{"compound": "Ag₄TiGeSe₂Te₄", "space_group": "Cm", "method": "r2SCAN meta-GGA", "ΔH_f [eV per atom]": -0.30}
{"compound": "CdMgSe₂", "space_group": "P3m1", "method": "SCAN", "average electron effective mass [m_e]": 0.16}
{"compound": "Li₄Co₃IrTe₈", "space_group": "R3̄m", "method": "SevenNet-l3i5 (machine-learned potential)", "frequency of the lowest Γ-point optical mode (negative values denote imaginary frequencies) [cm^-1]": -124.6}
{"compound": "Mn2N", "space_group": "Pnnm", "system": "+2% biaxial strain in the (001) plane", "method": "r2SCAN meta-GGA", "D(E) averaged from about 0.2 eV below to about 0.2 eV above E_F [states/eV per atom]": 0.446, "spin polarization near E_F [%]": 17.35, "max. atomic spin moment m_s [μB]": 2.720, "strain-induced change in total energy [meV atom⁻¹]": 10.60, "average of the two in-plane principal stresses (tension taken as positive) [GPa]": 8.401, "observed": "unstrained Mn2N (orthorhombic, Pbcn): ordered moment = 1.6 μB (for Mn, 120 K)"}
{"compound": "PuSi", "space_group": "Fm3̄m", "method": "r2SCAN meta-GGA", "remark": "not the ground state; doubtful; without LO-TO splitting", "ω_max(Γ) [cm^-1]": 217}
{"compound": "Pb3CdSe4", "space_group": "I4/mmm", "system": "at 2 GPa", "method": "r2SCAN meta-GGA", "V/N [Å^3/atom]": 27.0}
{"compound": "ZrTa₂C", "space_group": "Cmmm", "method": "DFT-LDA", "D(E) averaged from about 0.2 eV below to about 0.2 eV above E_F [states/eV per atom]": 0.543, "average Fermi velocity [10⁵ m/s]": 3.516}
{"compound": "Ti7Ni6", "space_group": "R-3m", "method": "optPBE-vdW", "D(E) averaged from about 0.4 eV below to about 0.4 eV above E_F [states/eV per atom]": 1.273}
{"compound": "BaSrMg₂Si₂", "space_group": "P4mm", "system": "[100] axis strained by -3.6%, remaining dimensions unchanged", "method": "HSE06 hybrid DFT", "calculated energy band gap [eV]": 0.00}
{"compound": "BaAs2Nb2O9", "space_group": "I4/mmm", "method": "r2SCAN+D3(BJ)", "lowest photon energy hν with α ≥ 10 μm⁻¹ [eV]": 3.218, "R at 589 nm [%]": 21.56, "RI at 589 nm": 2.734, "absorption index k at 589 nm": 0.004, "RI at 193 nm": 1.829, "absorption index k at 193 nm": 1.373}
{"compound": "Mg₂Nb₃O₈", "space_group": "C2/m", "method": "HSE06 hybrid DFT", "remark": "doubtful: a missing or small moment may come from starting with too little spin, or none", "calculated energy band gap [eV]": 0.00}
{"compound": "Cd₂SeTe", "space_group": "P4/nmm", "system": "[100] axis strained uniaxially by -1.5%", "method": "DFT (PBEsol)", "D(E) averaged from about 0.2 eV below to about 0.2 eV above E_F [states/eV per atom]": 0.311, "strain-induced change in total energy [meV atom⁻¹]": 0.996, "axial stress under uniaxial loading (tensile positive) [GPa]": -0.955}
{"compound": "Co₃CuAl₄", "space_group": "P2/m", "system": "[001] axis strained uniaxially by +3.6%", "method": "r2SCAN meta-GGA", "D(E) averaged from about 0.2 eV below to about 0.2 eV above E_F [states/eV per atom]": 0.499, "strain-induced change in total energy [meV atom⁻¹]": 11.74, "axial stress under uniaxial loading (tensile positive) [GPa]": 8.683}
{"compound": "MnPd₅P", "space_group": "P4/mmm", "method": "PBEsol+DMFT", "largest lasting magnetic moment of any d shell in the paramagnetic regime [μB]": 4.173, "largest instantaneous d-shell magnetic moment [μB]": 4.243}
{"compound": "C₄H₈N₁₀O₈", "space_group": "P1̄", "method": "HSE06+D3(BJ)", "ΔH_f [eV per atom]": -0.10}
{"compound": "LaAu2GeSb", "space_group": "P4/nmm", "method": "WC", "ΔH_f [eV per atom]": -0.55}
{"compound": "C7H4Br2Se", "space_group": "P21/m", "method": "r2SCAN+rVV10", "V/N [Å^3/atom]": 14.1}
{"compound": "InBi₄Se₇", "space_group": "P3̄m1", "method": "r2SCAN+rVV10", "V/N [Å^3/atom]": 28.3}
{"compound": "HfTi₂Ta₂N₅", "space_group": "R3̄m", "method": "PET-OMat-S (machine-learned potential)", "shear modulus (VRH average) [GPa]": 117.3, "Hill-averaged Young's modulus [GPa]": 309.0, "elastic modulus C11 [GPa]": 422.8, "elastic modulus C12 [GPa]": 178.7, "elastic modulus C13 [GPa]": 235.4, "elastic modulus C33 [GPa]": 388.9}
{"compound": "Ba₂Pd₂Al", "space_group": "Fdd2", "method": "rev-vdW-DF2", "ΔH_f [eV per atom]": -0.60}
{"compound": "BaCu₄P₂", "space_group": "R3̄m", "method": "HSE06 hybrid DFT", "remark": "doubtful: it includes the strain energy of another functional's geometry", "ΔH_f [eV per atom]": -0.47}
{"compound": "W₃GaC₂", "space_group": "P6₃/mmc", "method": "DFT (PBEsol)", "D(E) averaged from about 0.4 eV below to about 0.4 eV above E_F [states/eV per atom]": 0.576, "shear modulus (VRH average) [GPa]": 113.0, "Hill-averaged Young's modulus [GPa]": 296.1, "elastic modulus C11 [GPa]": 406.5, "elastic modulus C12 [GPa]": 193.7, "elastic modulus C13 [GPa]": 191.5}
{"compound": "Nb₂ZrGeO₈", "space_group": "I4̄2m", "method": "MACE-MPA-0 (machine-learned potential)", "frequency of the lowest Γ-point optical mode (negative values denote imaginary frequencies) [cm^-1]": 96.26}
{"compound": "C₂₂H₂₅Br₂NO₂S₂Pb", "space_group": "P1̄", "method": "HSE06+D3(BJ)", "remark": "doubtful: the cell isn't fully relaxed", "V/N [Å^3/atom]": 11.6}
{"compound": "MoSi2-type Ti₂Pd", "space_group": "I4/mmm", "system": "+0.75% shear deformation between [100] and [001]", "method": "EAM (force field)", "strain-induced change in total energy [meV atom⁻¹]": 0.240, "shearing stress [GPa]": 0.595}
{"compound": "AsCu3", "space_group": "Pm-3m", "method": "HSE06 hybrid DFT", "remark": "doubtful: it includes the strain energy of another functional's geometry", "ΔH_f [eV per atom]": -0.03, "observed": "AsCu3 (phase not stated): formation enthalpy = -2.8 kcal/mol (298 K)"}
{"compound": "LiAlSiGeO₆", "space_group": "P2", "system": "(010) in-plane biaxial strain of +1%", "method": "GW (G0W0 from HSE06)", "calculated lowest direct band-gap energy E_dir [eV]": 8.170}
{"compound": "Pb₃ZnS₂Te₂", "space_group": "P3m1", "method": "AK13", "⟨ε_∞⟩": 6.401, "n_∞ (orientational average)": 2.530, "linear birefringence (e-ray index minus o-ray index)": 0.085}
{"compound": "PrNi5", "space_group": "P6/mmm", "system": "+1.6% biaxial strain in the (0001) plane", "method": "DFT (PBEsol)", "average of the two in-plane principal stresses (tension taken as positive) [GPa]": 2.496}
{"compound": "Zn₄InAlO₇", "space_group": "P6₃/mmc", "system": "[11̄00] axis strained uniaxially by -1.6%", "method": "r2SCAN meta-GGA", "calculated energy band gap [eV]": 1.73}
{"compound": "C₄H₆N₄O₃S₂", "space_group": "P1̄", "method": "PET-MAD-S 1.6+D3(BJ) (machine-learned potential)", "V/N [Å^3/atom]": 10.6, "observed": "volume = 10.81 Å³/atom (100 K, diffraction)"}
{"compound": "Ga₂Al₂P₃Sb", "space_group": "Cm", "method": "MACE-MPA-0+D3(BJ) (machine-learned potential)", "V/N [Å^3/atom]": 22.0}